Computed values

Co2Ni2PbGe [P3m1], at 10 GPa by GGA-PBEsol → cell volume per atom 12.2 Å3/atom
Y2Ni8GaAl [Cmmm, no. 65] by LDA → electronic density of states near the Fermi level (within about 0.4 eV) 0.654 states/eV per atom
HgTe [F-43m] by PET-MAD-S 1.6 (machine-learned potential) → longitudinal sound velocity vl (polycrystalline) 2.556 km/s, vt (polycrystal) 1.086 km/s, elastic Debye temperature θD 111.1 K [observed: longitudinal speed of sound 2.76 km/s (298 K), Debye temperature 141 K (from elastic constants, from ultrasonic elastic constants)]
Mg5ZnO6 [P-3m1] by LDA → cell volume per atom 9.1 Å3/atom